Task: estimate the HSE06 result for ordered In₀.₅Al₀.₂₅Ga₀.₂₅As₀.₅Sb₀.₅ [Pm, No. 6] (-3% biaxial strain in the (001) plane).
Answer: calculated Eg^dir 0.372 eV

Q: What does HSE06 give for Mg₆GeO₈ [Fm3̄m, No. 225] (-4.5% biaxial strain in the (001) plane)?
A: The calculated Eg^dir is 6.510 eV.

Task: estimate the HSE06 result for Ca₃Ti₂O₇ [I4/mmm, No. 139] (on the lattice of Sr3Ti2O7).
Answer: calculated Eg^dir 3.787 eV
Experimentally, unstrained Ca3Ti2O7 (Cmc21) has a band gap of 3.94 eV (single crystal, 300 K, optical absorption).

Task: estimate the RS-DDH result for SrGeP2O8 [C2/m] (-0.5% uniaxial strain along [010]).
Answer: calculated Eg^dir 8.464 eV